Computed values

DFT-PBEsol run on InGaAl2O6 (Cm) finished: volume per atom = 10.8 Å³ per atom
GFN1-xTB (tight binding) run on 3R-WS2 (R3m) finished: volume per atom = 16.9 Å³ per atom [experiment: volume = 17.74 Å³/atom (diffraction)]
SevenNet-0 (machine-learned potential) run on K2MgH4 (I4/mmm, No. 139) finished: volume per atom = 16.0 Å³ per atom [experiment: volume = 15.82 Å³/atom (diffraction)]
DFT-PBEsol run on ordered Sn0.5Ge0.5Sb2Se4 (Cm, No. 8), -1.5% isotropic strain within the (010) plane finished: volume per atom = 26.1 Å³ per atom
DFT-PBE run on In4SbBi3 (Pmma, No. 51), Pmma site ordering, fraction of unlike pairs = 25% finished: volume per atom = 30.7 Å³ per atom
PET-MAD-S 1.6+D3(BJ) (machine-learned potential) run on SnCl4 (P2/c, No. 13) finished: volume per atom = 26.6 Å³ per atom
MACE-MPA-0 (machine-learned potential) run on Au5Cu3Sn8 (C2/m, No. 12), +0.75% isotropic strain within the (001) plane finished: volume per atom = 22.3 Å³ per atom
DFT-PBEsol run on AuCuAl4 (Cccm, No. 66), ε_[100] = +1.2%, uniaxial finished: volume per atom = 15.9 Å³ per atom